DFT-PBEsol predicts that rhombohedral Mg1 O6 V2 Zr1 (R3, no. 146) (collinear AFM, moments changing sign from one (0001) plane to the next) has a density of states within about 0.4 eV of the Fermi level of 0.695 states/eV per atom, a spin polarisation near the Fermi level of -1.75 %, a largest spin moment on one atom of 1.471 μB and an energy relative to the ferromagnetic start of 113.7 meV per V atom.
DFT-r2SCAN predicts that monoclinic Co2 Ni1 Ru1 (Cm, no. 8) (under an applied pressure of 4 GPa) has a density of states within about 0.2 eV of the Fermi level of 1.028 states/eV per atom, a mean Fermi velocity of 2.861 10⁵ m/s, a spin polarisation near the Fermi level of -33.80 % and a largest spin moment on one atom of 1.910 μB.
DFT-r2SCAN predicts that triclinic Cu12 Ni1 Pt1 (P-1, no. 2) has a lattice constant a of 4.406 Å, a lattice constant b of 5.137 Å, a lattice constant c of 8.003 Å, a density of 10.32 g/cm³ and a mean distance to the nearest neighbour of 2.514 Å.
DFT (LDA) gives triclinic C14H16Ag2N6O8 (P-1, no. 2) (under an applied pressure of 2 GPa) a calculated smallest direct gap of 2.432 eV.
SevenNet-l3i5 (machine-learned potential) gives monoclinic Al1 In3 P2 Sb2 (Pm, no. 6) a bulk modulus of 47 GPa.
MACE-MPA-0 (machine-learned potential) gives orthorhombic Ga6 Ti5 (Cmmm, no. 65) a shear modulus (Hill average) of 59.43 GPa, a Young's modulus (Hill average) of 153.0 GPa, a Poisson's ratio (Hill average) of 0.287, a longitudinal speed of sound in a polycrystal of 5.630 km/s, a transverse speed of sound in a polycrystal of 3.076 km/s and an elastic Debye temperature of 407.0 K.
DFT-PBEsol predicts that tetragonal Fe1 Ga5 Ta1 (P4/mmm, no. 123) ((001) biaxial strain, ε = -0.75%) has a volume of 14.9 Å³/atom.
PET-MAD-S 1.6 (machine-learned potential) predicts that Zr4TlCdC2 (P-6m2) has a volume of 18.5 Å³/atom.
GFN1-xTB (tight binding) gives hexagonal Si1 Sn1 (P6_3mc, no. 186) ((0001) biaxial strain, ε = +2%) an energy relative to the unstrained cell of 7.929 meV/atom and a mean in-plane stress, positive in tension of 2.264 GPa.
HISS predicts that V4O9 (Pnma) (+1% uniaxial strain along [010]) has a largest spin moment on one atom of 0.830 μB, an energy relative to the unstrained cell of 1.033 meV/atom and a uniaxial stress, positive in tension of 2.878 GPa.
DFT-PBEsol gives cubic As1 Fe3 (Pm-3n, no. 223) a formation energy of -0.08 eV/atom.
vdW-DF-C09 gives monoclinic Ga4 Se3 Te1 (Cm, no. 8) (+2.4% strain along [010], no Poisson relaxation) (remark: doubtful: the differences between the cells may be largely numerical noise or rounding) a mean electron effective mass of 0.11 m_e.
DFT (LDA) predicts that rhombohedral Fe1 Pt1 (R-3m, no. 166) has a net magnetic moment of 1.57 μB/atom. As measured, Fe1 Pt1 (P4/mmm) has a saturation moment per atom of 1.7 μB (magnetization).
SCAN+rVV10 gives NbW2Re4 (I4mm) a volume of 15.2 Å³/atom.
WC predicts that cubic CsPbCl3 has a calculated smallest direct gap of 1.954 eV.
MACE-MPA-0 (machine-learned potential) gives Ta4WCr3N4 (Amm2) a lowest optical phonon at the zone centre (negative if imaginary) of 70.27 cm⁻¹.
DFT-PBEsol gives tetragonal Ba1 N2 Si1 (I-42d, no. 122) a hole mass (harmonic mean over directions) of 0.752 m_e, a shear modulus (Hill average) of 45.02 GPa, a Young's modulus (Hill average) of 122.0 GPa, an elastic constant C11 of 266.1 GPa and an elastic constant C12 of 72.09 GPa.
Stillinger-Weber (force field) predicts that hexagonal Hg3 S2 Te1 (P6_3mc, no. 186) has a lowest optical phonon at the zone centre (negative if imaginary) of 21.51 cm⁻¹.
DFT-PBEsol gives monoclinic As2 In2 S1 Se1 Zn2 (Pm, no. 6) a reflectance at 589 nm of 33.74 %, a refractive index at 589 nm of 3.668, an extinction coefficient at 589 nm of 0.594, a refractive index at 193 nm of 1.595 and an extinction coefficient at 193 nm of 2.209.
DFT-PBEsol predicts that cubic Au1 Cd1 Sn1 (F-43m, no. 216) has a formation energy of -0.22 eV/atom.
DFT-r2SCAN predicts that rhombohedral Ge1 N8 Sn5 (R-3m, no. 166) has a volume of 12.7 Å³/atom.
r²SCAN+D3(BJ) predicts that 1T-TiTe2 (P-3m1, no. 164) ((11-20) biaxial strain, ε = -1%) has a calculated band gap of 0.00 eV. Experimentally, unstrained TiTe2 (P-3m1) has a band gap of 0 eV (metallic, no gap).
DFT-PBEsol predicts that L21 GdAg2In (+4.5% shear deformation between [110] and [001]) has a net magnetic moment of 1.78 μB/atom.
DFT-PBEsol predicts that orthorhombic Ag1 Al1 Au4 Sn2 (Pmm2, no. 25) has a density of 12.85 g/cm³, a mean distance to the nearest neighbour of 2.761 Å, a lattice constant a of 4.900 Å, a lattice constant b of 6.479 Å, a lattice constant c of 4.722 Å and a mean distance from the Al site to its 12 nearest neighbours of 2.969 Å.